Computed values

tetragonal Sr₂IrPt₃Al₄ (P-4m2) by HSE06 -> bulk modulus B0 109 GPa
hexagonal Ti₃Cu₄SiGe (P-62c) by PBEsol -> ΔEf -0.43 eV atom⁻¹
SnGe2C (P3m1) by vdW-DF2 -> calculated band gap 0.00 eV
tetragonal Ca₂MgAsN (P4/mmm) by PBEsol -> arithmetic mean of the Voigt and Reuss shear moduli 59.95 GPa, E_VRH 140.9 GPa, single-crystal elastic constant C11 157.1 GPa, single-crystal elastic constant C12 17.47 GPa, single-crystal elastic constant C13 35.22 GPa, single-crystal elastic constant C33 161.1 GPa
Cd2Hg2Zn4SeS7 (Pm), +4.5% shear strain between [010] and [001] by PBEsol -> calculated lowest direct band-gap energy E_dir 0.627 eV
tetragonal MoIrCo₃Ni₃ (P-4m2) by r2SCAN (remark: doubtful) -> single-crystal elastic constant C44 142.9 GPa, ν_VRH 0.323, longitudinal acoustic velocity (polycrystalline average) 5.509 km/s, S-wave velocity of the polycrystalline material 2.818 km/s, θD from the mean sound velocity 413.5 K
tetragonal Ni₂W₂Si₃Ge (P4mm), under +4.5% shear between [100] and [001] by PBEsol+DMFT -> largest screened d-shell local moment in the paramagnetic phase 0.054 Bohr magnetons, maximum equal-time d-shell moment 0.972 Bohr magnetons, quasiparticle mass renormalization 1.056
trigonal SrCa₃Au₄ (P3m1) by PBEsol -> ΔEf -0.54 eV atom⁻¹
tetragonal Ba₄Ag₈SnBiAs₆ (I-42m) by GAM -> ΔEf -0.21 eV atom⁻¹
orthorhombic SrPb₄Se₄S (Immm), biaxially strained by -2% in the (100) plane by PBEsol -> effective mass of electrons 0.22 m₀
tetragonal K₂TeBrCl₅ (I4mm) by HSE06 -> average volume per atom 31.4 Å3/atom
tetragonal BaMgPF (P4/nmm) by HSE06 -> calculated lowest direct band-gap energy E_dir 2.487 eV
rhombohedral NaSc₂BiO₆ (R3) by DD-r2SCANH -> calculated band gap 3.68 eV
SrAu2 (P6/mmm) by vdW-DF -> average volume per atom 27.6 Å3/atom [expt.: SrAu2 (Imma): volume = 24.15 Å³/atom (diffraction)]
SrSnTeO6 (P312) by PBE0 -> calculated lowest direct band-gap energy E_dir 5.528 eV
monoclinic La₅YSb₆ (C2/m) by r2SCAN -> ΔEf -1.51 eV atom⁻¹
Nb2Pt (P4/nmm) by vdW-DF2 -> electronic density of states near the Fermi level (within about 0.2 eV) 0.849 states/eV per atom
tetragonal Ca₂Li₂STeF₂ (P4mm) by rev-vdW-DF2 -> ΔEf -2.49 eV atom⁻¹
NiSi2P3 (Imm2) by PBEsol -> electronic density of states near the Fermi level (within about 0.2 eV) 0.232 states/eV per atom
PbSi5 (Fmm2) by MACE-MPA-0 (machine-learned potential) (remark: without LO-TO splitting) -> highest optical phonon frequency at Γ 384 1/cm
tetragonal Ir₃Si (I4/mcm), biaxially strained by -1% in the (110) plane by PBEsol -> energy relative to the unstrained structure 5.240 meV/atom, avg. in-plane stress (+ = tension) -5.995 GPa
Hf4Se3S (C2) by r2SCAN -> bulk modulus B0 143 GPa
tetragonal AuAl₃In₂Se₈ (P-4) by mBJ -> harmonic average of the effective mass of holes over crystal directions 1.174 m₀, median optical excitation energy 5.872 eV
cubic Mg₆SnO₈ (Fm-3m) by PBEsol -> lowest optical-branch frequency at the BZ center (negative for an imaginary mode) 176.2 1/cm, average high-frequency dielectric constant 3.269, direction-averaged n(0) 1.808, ne − no 0.000